| Crystal | Space group | System | Theory | Remark | Result | experimental value |
|---|---|---|---|---|---|---|
| WC-type zirconium monotelluride | - | - | optB86b-vdW | doubtful | N(E) within ~0.2 eV of E_F 0.138 states/eV per atom | - |
| zinc-blende aluminum phosphide | F-43m | biaxially strained by +1.6% in the (111) plane | DFT (PBE) | - | reciprocal of the direction-averaged inverse hole effective mass 0.346 m₀; energy relative to the unstrained structure 5.882 meV atom⁻¹; average in-plane stress (tensile positive) 2.808 GPa | - |
| TiSnF8 | - | sheet, -1% biaxial strain in its plane | HSEsol | - | calculated bandgap energy 6.0 eV | - |
| InMnNi2 | Fm-3m | - | DFT (PBE) | - | volume per atom 14 Å3/atom | volume = 14.01 Å³/atom (diffraction) |
| orthorhombic SiS2 | Ibam | - | PBE0 | - | calculated min. direct gap 4.746 eV | - |
| GdN | Fm-3m | at 4 GPa | DFT (PBE) | - | magnetic moment 3.5 μB/atom | GdN (Fm-3m) at ambient pressure: saturation moment per atom = 3.5 μB |
| pyrite-type PdS2 | Pa-3 | - | DFT (PBE) | - | ρ 5.369 g/cc; average nearest-neighbor distance 2.206 Å; lattice parameter a 5.953 Å; average distance from the S site to its 4 nearest neighbors 2.407 Å | PdS2 (orthorhombic, Pbca): density = 4.71 g/cm³ |
| Zr5Te2Se2 | C2/m | biaxially strained by -1% in the (100) plane | DFT-LDA | - | lattice parameter a 14.73 Å; cell parameter along the b axis 3.656 Å; unit-cell parameter c 9.991 Å; ρ 7.287 g/cc; average nearest-neighbor distance 2.764 Å; shortest Se nearest-neighbour distance 2.702 Å | - |